Computed values

Formula, Symmetry, Case, Theory, Remark, Result, measured
Al4Co2NiRu, P4/mmm, under biaxial strain of +1.2% in the (100) plane, DFT-PBEsol, -, net spin moment 0.01 μ_B/atom, -
CdHg2S5Zn2, R3m, -, DFT (r2SCAN), -, GH 20.15 GPa; Hill-averaged Young's modulus 54.73 GPa; elastic constant C11 87.33 GPa; elastic constant C12 48.86 GPa; elastic constant C13 47.21 GPa, -
Mo3Se8W, Cm, -, rev-vdW-DF2, -, volume per atom 20.6 A^3/atom, -
TaWNb2Si4As4, I4mm, -, PET-OMat-S (machine-learned potential), without LO-TO splitting, maximum zone-center phonon frequency (no LO-TO splitting) 460 1/cm, -
KAu2PSe4, I222, -, SevenNet-l3i5 (machine-learned potential), -, volume per atom 29.6 A^3/atom, -
CrNb16Ti, C2/m, -, DFT-PBEsol, -, volume per atom 17.0 A^3/atom, -
Nb2V2C3, C2/m, -, DFT (LDA), -, mean density of states in a window of roughly ±0.2 eV centred on EF 0.526 states/eV per atom, -
Au8Ni, I4/mmm, -, PET-OMat-S (machine-learned potential), -, formation energy per atom 0.02 eV atom⁻¹, -
Hg5SSeTe3, R3m, under biaxial strain of +1.6% in the (0001) plane, DFT-PBEsol, -, total energy per atom referenced to zero strain 3.778 meV/atom; average in-plane stress (σxx + σyy)/2 (tensile > 0) 1.198 GPa, -
N, Cmcm, at 3 GPa, HSE06+D3, -, electron band mass 1.55 m0, -
Gd3OSn, Pm-3m, -, optPBE-vdW, -, net spin moment 4.22 μ_B/atom, -
AgAu2Ni3Sn2, Amm2, -, DFT-PBEsol, -, mean density of states in a window of roughly ±0.2 eV centred on EF 0.591 states/eV per atom, -
CaCoSb2, P4/nmm, at 6 GPa, DFT (LDA), -, volume per atom 19.8 A^3/atom, -
Ca3SiO, Imma, -, DFT (r2SCAN), -, unit-cell parameter a 6.651 angstrom; unit-cell parameter b 9.409 angstrom; c 6.676 angstrom; ρ 2.613 g cm⁻³; nearest-neighbor distance averaged over all atoms 2.509 angstrom; d_min(Si–first shell) 3.091 angstrom, "a = 6.67, b = 9.43, c = 6.67 Å (powder X-ray diffraction, on the paper's own axes)"
PtTiV3Zr, R3m, -, DFT (r2SCAN), -, ρ 8.530 g cm⁻³; nearest-neighbor distance averaged over all atoms 2.668 angstrom; unit-cell parameter a 5.017 angstrom; c 13.05 angstrom; mean bond length between the Pt site and its 6 nearest neighbours 2.613 angstrom, -
O8Sn3Zr, Cm, -, hybrid DFT (HSE06), -, computed bandgap energy 3.72 eV, -
CaSeTeZn, R3m, -, hybrid DFT (HSE06), -, computed bandgap energy 1.08 eV, -
Na2Se4SiSr, I-42m, -, HSE12s, -, computed bandgap energy 3.23 eV, -
GeSi11, P31m, -, DFT (r2SCAN), -, volume per atom 20.3 A^3/atom, -
MoN4W, P-6m2, under biaxial strain of +2% in the (11-20) plane, DFT (r2SCAN), -, mh* (harmonic average over directions) 0.434 m0; total energy per atom referenced to zero strain 19.49 meV/atom; average in-plane stress (σxx + σyy)/2 (tensile > 0) 16.33 GPa, -
CaCu4SbAs, Cmmm, -, MACE-MPA-0 (machine-learned potential), -, volume per atom 17.2 A^3/atom, -
Ag2SbSe4Sn, P2/m, -, PET-OMat-S (machine-learned potential), -, K0 57 GPa, -
C22H24S2, P-1, -, HSE06+D3, doubtful, mh* (harmonic average over directions) 3.929 m0, -
V3WSi2C6, P3m1, P3m1 order with 33% unlike pairs, rMS-RPBEl, "doubtful: the average over energy may be far from the value at the Fermi level itself, and can even change the other way", mean density of states in a window of roughly ±0.4 eV centred on EF 0.435 states/eV per atom, -
Cu2HgSSe3Sn, Cm, -, PET-OMat-S+D3(BJ) (machine-learned potential), -, formation energy per atom -0.26 eV atom⁻¹, -
Al4Co2RhRu, I4/mmm, under biaxial strain of +0.75% in the (001) plane, DFT (r2SCAN), -, unit-cell parameter a 4.153 angstrom; c 11.52 angstrom; ρ 7.185 g cm⁻³; nearest-neighbor distance averaged over all atoms 2.513 angstrom; d_min(Ru–first shell) 2.552 angstrom; longest Ru–X distance (X = first-shell neighbor) 2.552 angstrom, -
HfTiN, P4/nmm, -, BEEF-vdW, -, elastic constant C33 263.6 GPa; elastic constant C44 118.5 GPa; Hill-averaged Poisson ratio 0.254; longitudinal wave speed cL in a polycrystal 5.887 km s⁻¹; shear sound speed (polycrystalline) 3.381 km s⁻¹; elastic Debye temperature θD 466.4 K, -
ZrPt2Ni, I4/mmm, -, DFT (LDA), -, formation energy per atom -0.86 eV atom⁻¹, -
MgSSe4Zn4, R3m, under biaxial strain of +1.5% in the (10-10) plane, MACE-MPA-0 (machine-learned potential), -, total energy per atom referenced to zero strain 3.275 meV/atom; average in-plane stress (σxx + σyy)/2 (tensile > 0) 1.457 GPa, -
OZr3, R-3c, uniaxially strained by +2.25% along [11-20], PET-OMat-S (machine-learned potential), -, "total energy per atom referenced to zero strain 3.448 meV/atom; σ (uniaxial, tension positive) 2.736 GPa", -
O6TaTi2, P312, -, DFT (r2SCAN), -, net spin moment 0.11 μ_B/atom, -
AlAs4B3, R3m, uniaxially strained by +2% along [1-100], MACE-MPA-0 (machine-learned potential), -, volume per atom 16.0 A^3/atom, -